First-principles data

Calculations on YGa2Al3N6 (P3m1) (+3% biaxial strain in the (11-20) plane, other dimensions held) with GGA-PBE yield a conduction-band effective mass of 0.20 mₑ.
With DFT-LDA, we obtain for Ge2Ga2Te5 (No. 164) a mean atomic volume of 26 Å3/atom.
With r²SCAN, we obtain for an atomically thin sheet of SnGeS2Se2 an a-axis lattice constant of 3.635 Å, a unit-cell parameter b of 6.308 Å, a mean nearest-neighbour (NN) spacing of 2.514 Å and a distance between the outermost atomic planes of 2.986 Å.
With rSCAN, we obtain for GaAlNAs (No. 160) (+1.5% biaxial strain in the (0001) plane) an electronic density of states near the Fermi level (within about 0.2 eV) of 0.110 states/eV per atom.
With r²SCAN+D3(BJ), we obtain for CuSe2O5 (No. 15) (+0.75% biaxial strain in the (010) plane) (remark: not the ground state) a distance from selenium to the furthest atom in its first coordination sphere of 1.839 Å and a (010) out-of-plane strain of -0.617 %.
With GGA-PBEsol, we obtain for ordered GaP0.25As0.75 (No. 25) an a-axis lattice constant of 3.966 Å, a unit-cell parameter b of 7.933 Å, a c-axis length of 5.591 Å, a mass density of 5.047 g/cc and a mean nearest-neighbour (NN) spacing of 2.405 Å.
Calculations on InAlAsSb (P3m1) with GGA-PBE yield a formation enthalpy of -0.2 eV/atom.
Calculations on ordered AlP0.5As0.5 (No. 160) with GGA-PBEsol yield a polycrystalline transverse sound velocity of 3.744 km s⁻¹ and a θ_D from elastic constants of 442.0 K.
With GGA-PBEsol, we obtain for TiSiC2 (P63mc) a formation enthalpy of -0.1 eV/atom.
With PBE+U, we obtain for CdCoC2O6 (No. 148) a formation enthalpy of -1.7 eV/atom.
With PET-MAD-S 1.6+D3(BJ) (machine-learned potential), we obtain for SnSSe (No. 164) (+1.5% biaxial strain in the (0001) plane, other dimensions held) (remark: without LO-TO splitting) an ω_max(Γ) of 328 1/cm.
With PBE+D3(BJ), we obtain for ScSb3Te6 (R3m) (remark: doubtful: the gap is so narrow that the bands may be inverted) a harmonic mean of the directional hole effective masses of 0.120 mₑ.
Calculations on A15 Nb3Au (+4.5% uniaxial strain along [110]) with PET-OMAD-S (machine-learned potential) yield a mean atomic volume of 18 Å3/atom. In the lab, unstrained Nb3Au (Pm-3n) shows a volume of 17.66 Å³/atom (diffraction).
Calculations on ordered Ge0.5Si0.5O2 (No. 4) (-1.5% uniaxial strain along [100]) with GGA-PBEsol yield an E_strain of 0.725 meV atom⁻¹ and a σ (uniaxial, tension positive) of -0.706 GPa.
With PBEsol+D3(BJ), we obtain for ordered Ga0.75Al0.25Sb (No. 8) (+2.4% biaxial strain in the (001) plane) a mean atomic volume of 29 Å3/atom.
With GGA-PBEsol, we obtain for ScAlO3 (C2/m) (-2.25% uniaxial strain along [100]) a distance from oxygen to the furthest atom in its first coordination sphere of 1.793 Å and an avg. transverse strain ε_T of 0.581 %.
With DFT-LDA, we obtain for CuI2 (No. 123) (remark: doubtful: it includes the strain energy of another functional's geometry) a formation enthalpy of -0.2 eV/atom.
With DFT-LDA, we obtain for ordered Mg0.875Zn0.125O (No. 65) (-2.25% uniaxial strain along [100]) (remark: doubtful) a harmonic mean of the directional hole effective masses of 1.786 mₑ.
Calculations on ZnGa2Se4 (No. 40) (+1% biaxial strain in the (001) plane) with PBE+U yield a calculated energy gap of 0.8 eV. Experiment gives unstrained ZnGa2Se4 (phase not stated) a band gap of 2.2 eV (298 K, approximate).
With rev-vdW-DF2, we obtain for Co2Si (No. 194) a mean atomic volume of 11 Å3/atom. Measurements on Co2Si (Pnma) find a volume of 10.89 Å³/atom (diffraction).
With DFT-LDA, we obtain for ordered In0.5Ga0.5N (No. 156) (+2.4% uniaxial strain along [0001]) a calculated energy gap of 0.2 eV. Experimentally, In0.5Ga0.5N (alloy, wurtzite, P63mc) has a band gap of 1.75 eV (film, 295 K, optical absorption).
With GGA-PBEsol, we obtain for an atomically thin sheet of MoSe2 (remark: without LO-TO splitting) an ω_max(Γ) of 356 1/cm.
With HSE, we obtain for CdHg2S3 (No. 156) (on the lattice of CdHg2Se3) a calculated lowest direct band-gap energy E_dir of 0.649 eV.
Calculations on ordered ZnS0.5Se0.5 (No. 166) with GGA-PBE yield a mean atomic volume of 18 Å3/atom.
With r²SCAN, we obtain for Ti2NbVO8 (No. 35) an electronic density of states near the Fermi level (within about 0.4 eV) of 0.317 states/eV per atom, a spin polarisation in the vicinity of the Fermi level of 85.96 % and a maximum spin magnetic moment on a single atom of 1.584 μ_B.
Calculations on TbCo6Ga6 (Immm) with GGA-PBE (remark: 4f levels left out) yield a calculated E_g sampled on the k-grid (possibly larger than the full-zone gap, set to 0 when less than 0.1 eV) of 0.00 eV.
Calculations on t-ZrO2 with AM05 yield a mean atomic volume of 11 Å3/atom. In the lab, ZrO2 (P42/nmc) shows a volume of 11.13 Å³/atom (diffraction).
Calculations on wurtzite GaN (P63mc) (+1% uniaxial strain along [11-20]) with GFN1-xTB (tight binding) yield a wavenumber of the lowest-lying optical phonon at the Brillouin zone centre (negative if imaginary) of 96.80 1/cm.
Calculations on NiAl4 (No. 166) with MACE-MPA-0 (machine-learned potential) yield a formation enthalpy of -0.2 eV/atom.
With LAK, we obtain for B20 NiSi (No. 198) (remark: doubtful: it includes the strain energy of another functional's geometry) a formation enthalpy of -0.2 eV/atom. Measurements on NiSi (Pnma) find a formation enthalpy of -85.772 kJ/mol, or -0.44448 eV/atom.
With PET-OMat-S (machine-learned potential), we obtain for ordered Sn0.125Si0.375Ge0.5 (No. 8) (-1.5% biaxial strain in the (100) plane) an E_strain of 5.262 meV atom⁻¹ and a mean in-plane stress (negative in compression) of -2.407 GPa.
Calculations on In2GeSiO7 (No. 8) (+2% uniaxial strain along [010], other dimensions held) with GGA-PBEsol yield an E_strain of 2.545 meV atom⁻¹ and a σ (uniaxial, tension positive) of 3.710 GPa.